Q: What does AM05 give for CsRbAu2O4 in Amm2 (at 3 GPa) (remark: without LO-TO splitting)?
A: The maximum zone-center phonon frequency (no LO-TO splitting) is 603 cm^-1.

Task: estimate the r²SCAN result for AlGaInAs3 in C2221, no. 20.
Answer: lowest ω_opt(Γ) (< 0 if imaginary) 60.51 cm^-1, average lattice thermal conductivity at 300 K 18.64 W m⁻¹ K⁻¹ and orientation-averaged phonon thermal conductivity at 300 K for isotopically pure material 18.73 W m⁻¹ K⁻¹

In experiments on Ca2SiO4 (P21/c), the volume is 12.32 Å³/atom (diffraction).
Q: What does rev-vdW-DF2 give for K2NiF4-type dicalcium silicate in I4/mmm, no. 139?
A: The atomic volume is 11 Å^3/atom.

Task: estimate the PBEsol result for RuMo5Al2 in P-4m2 (remark: without LO-TO splitting).
Answer: maximum zone-center phonon frequency (no LO-TO splitting) 364 cm^-1